Simulation summary

formula  space group  system  functional  remark  calculated band gap [eV]  observed
tetragonal Nb5MoSi2  P-4m2, no. 115  lattice parameters set to V5MoSi2 values  r2SCAN  -  0.0  -
rhombohedral YScGa2N4  R3m, no. 160  lattice parameters set to YScIn2N4 values  HSE06  doubtful: a control may not isolate what it is meant to, or may not be quite as described  1.5  -
rhombohedral AlCo3  R-3m, no. 166  -  PBEsol  -  0.0  -
ilmenite-type ZnSiO3  -  under biaxial strain of +2% in the (10-10) plane, other dimensions fixed  HSE12  -  5.9  -
TiB  I41/amd  -  HISS  -  0.0  TiB (Pnma): band gap = 0 eV (a metal, no gap)
hexagonal BI3  P6_3/m, no. 176  under 8 GPa pressure  LDA  -  1.4  -
orthorhombic Y3GaO6  Cmc2_1, no. 36  uniaxial strain ∥ [100]: +1.6%  HSE06  -  5.4  unstrained Y3GaO6 (Cmc21): band gap = 5.49 eV (powder, UV-visible absorption)
La2FeIr4Pb3  P-4m2  -  optB88-vdW  -  0.0  -
NbSeS  R-3m  -  rMS-RPBEl  -  0.0  -
TiRh7  Fm-3m  +1% biaxial strain in the (110) plane  HSE06  -  0.0  -
Na2Ba2UO2S4  P-1  -  DD-r²SCANH  -  3.3  -
monoclinic C8H2I4O4  C2/m, no. 12  -  HSE06+D3(BJ)  -  3.4  -
monoclinic Li2CdSiS2Te2  C2, no. 5  -  HSE06  -  2.7  -
triclinic Cu2HgPbS3Se  P1, no. 1  P1-type order, 67% pairs of dissimilar atoms  HSE06  -  0.0  -
monoclinic MoSn3S4Se4  Pm, no. 6  -  r²SCAN+rVV10  -  0.0  -
Na2LiSbSe4  I-4  on the lattice of Na2LiPSe4  HSE06  -  2.2  -